Calculated properties

| Crystal | Space group | Case | Theory | Remark | Highest zone-center phonon frequency [cm-1] | experiment |
|---|---|---|---|---|---|---|
| arsenolite (As2O3) | Fd-3m | - | rev-vdW-DF2 | without LO-TO splitting | 740 | As2O3 (P21/c): highest zone-centre phonon 814 cm⁻¹ (Raman) |
| CaZnO2 | P-4m2 | +1.5% equibiaxial strain in (001) | DFT-PBEsol | without LO-TO splitting | 468 | - |
| As2SeTe2 | - | sheet | DFT-PBEsol | without LO-TO splitting | 227 | - |
| MnBr2 | - | atomically thin sheet, lattice parameters set to MnCl2 values | PBEsol+U | without LO-TO splitting | 264 | - |
| wurtzite AlN | P6_3mc | under uniaxial strain of +1.6% in the [0001] direction | DFT-r2SCAN | without LO-TO splitting | 733 | AlN (F-43m): highest zone-centre phonon 646 cm⁻¹ (film, infrared spectroscopic ellipsometry) |
| AuCu2 | P-3m1 | under uniaxial strain of -1% in the [0001] direction | PET-OMAD-S (machine-learned potential) | without LO-TO splitting | 242 | - |
| wurtzite GaN | - | -1% equibiaxial strain in (0001) | DFT-PBEsol | without LO-TO splitting | 686 | unstrained GaN (P63mc): highest zone-centre phonon 692 cm⁻¹ (300 K, inelastic x-ray scattering) |
| Ti2TaCo6Pt3 | Pmm2 | - | EAM (force field) | without LO-TO splitting | 304 | - |
| fluorite-type CoSi2 | - | - | MACE-MPA-0 (machine-learned potential) | without LO-TO splitting | 316 | - |
| Pb3WS6 | Fm-3m | - | PET-OMat-S (machine-learned potential) | without LO-TO splitting | 432 | - |
| TiW | Pm-3m | +1% equibiaxial strain in (001) | DFT-r2SCAN | without LO-TO splitting | 247 | - |
| Pb2ZrRuO6 | P4/mmm | - | MACE-MPA-0 (machine-learned potential) | without LO-TO splitting | 694 | - |